DFT results

We ran r²SCAN on 87R-silicon carbide and found that its volume per atom is 10.3 Å³ per atom. When it is measured, the volume is 10.35 Å³/atom (diffraction).